Simulation summary

At the SevenNet-0+D3(BJ) (machine-learned potential) level, Sb2S3 (space group C2/m) shows a V/N of 23 Å3/atom. Experimentally, Sb2S3 (Pnma) has a volume of 24.25 Å³/atom (diffraction).

At the LDA level, SnTiBa2O6 (space group P4/mmm, No. 123) shows a V/N of 13 Å3/atom.

At the PBEsol level, CdZn2CuO4 (space group Pm, No. 6) shows a V/N of 13 Å3/atom.

At the MACE-MPA-0 (machine-learned potential) level, ZnLi (space group P4_2/mmc, No. 131) shows a formation energy from the elements of -0.2 eV per atom.

At the MACE-MPA-0 (machine-learned potential) level, Ca2OsNaO6 (space group Fm-3m, No. 225) shows a V/N of 13 Å3/atom.

According to LAK, wurtzite aluminum arsenide (space group P6_3mc, No. 186) has an energy relative to zinc blende of 9.86 meV atom⁻¹.

At the vdW-DF-C09 level, WSnS3Se (space group P3m1) (-2% biaxial strain in the (0001) plane) shows an average DOS within approximately ±0.2 eV of the Fermi level of 0.321 states/eV per atom.

At the r2SCAN level, Ti2CaBaO6 (space group Fm-3m, No. 225) (under biaxial strain of -0.75% in the (111) plane) shows a V/N of 12 Å3/atom.